Calculated properties

zinc(II) selenide (space group P63/mmc) / GGA-PBEsol / volume 18 Å³/atom; vs experimental value: ZnSe (F-43m): volume = 22.55 Å³/atom (diffraction)